compound & symmetry & case & method & result & observed \\
\hline
rock-salt HgSe & Fm-3m & - & PET-OMat-S (machine-learned potential) & cell volume per atom 24.5 Å³ per atom & HgSe (F-43m): volume 27.98 Å³/atom (diffraction) \\
AsLi₂Rb & Fm-3m, #225 & - & HSE06 & calculated direct gap E$_g$,dir 2.107 eV; reciprocal of the direction-averaged inverse hole effective mass 0.280 mₑ & - \\
triclinic ordered Lu$_2$Se$_{2.5}$S$_{0.5}$ & P$\bar{1}$ & - & PBEsol & cell volume per atom 25.3 Å³ per atom & - \\
rhombohedral Ge$_3$C & R$\bar{3}$m & - & PET-OMat-S (machine-learned potential) & lowest optical-branch frequency at the BZ center (negative for an imaginary mode) 49.96 cm^-1 & - \\
RuRhPt4Al6 & I4/mmm & - & rev-vdW-DF2 & cell volume per atom 14.2 Å³ per atom & - \\
TiRhNiCu & Pmmm & on the lattice of HfRhNiCu & HSE06 & density of states within about 0.2 eV of the Fermi energy 0.258 states/eV per atom; max. atomic spin moment m$_s$ 0.087 μ_B & - \\
monoclinic BaSnAs & P2$_1$/m & - & HSE06 & cell volume per atom 32.6 Å³ per atom & - \\
CaSc2ZrO6 & R3 & - & r2SCAN & lattice constant a 5.476 Å; lattice parameter c 14.45 Å; density 4.212 g/cm^3; mean nearest-neighbour (NN) spacing 2.082 Å; shortest bond length from O to its first coordination sphere 2.037 Å; maximum first-shell bond length around oxygen 2.468 Å & - \\
SnSe2 & I-42d & -1.5% uniaxial strain along [110] & r2SCAN & cell volume per atom 32.2 Å³ per atom & unstrained SnSe2 (P-3m1): volume 25.64 Å³/atom (diffraction) \\
trigonal Zr$_2$PtS$_6$ & P$\bar{3}$m1 & - & rVV10 & electron effective mass m* 0.63 mₑ & - \\
Ti6GaC & R-3 & - & PBEsol+DMFT & calculated E$_g$ 0.00 eV & - \\
fluorite-type purple plague & - & under biaxial strain of -1.5% in the (111) plane & PET-OMat-S (machine-learned potential) & strain energy per atom 1.563 meV/atom; mean in-plane stress σ$_∥$ (positive = tensile) -1.419 GPa & - \\